Computed values

We ran r2SCAN on PbVO3 (space group P4mm) (+0.8% biaxial strain in the (110) plane) and found that its magnetic moment is 0.20 μB per atom.
Experimentally, WN (P-6m2) has a bulk modulus of 383 GPa. We ran PBE on WN (space group P63mc) and found that its bulk modulus is 300 GPa.
When AuYTe$_{2}$ (space group No. 160) is calculated with PW91 (remark: doubtful), the density of states within about 0.2 eV of the Fermi level is 0.282 states/eV per atom.
When FePt$_{2}$Cu (space group No. 123) is calculated with PBEsol (remark: not the ground state), the Drude plasma energy (along c) is 6.196 eV, the resistivity times mean free path, ρλ (mean over directions) is 8.492 10⁻¹⁶ Ω m², the resistivity times mean free path, ρλ (in the basal plane) is 8.625 10⁻¹⁶ Ω m² and the resistivity times mean free path, ρλ (along c) is 8.238 10⁻¹⁶ Ω m².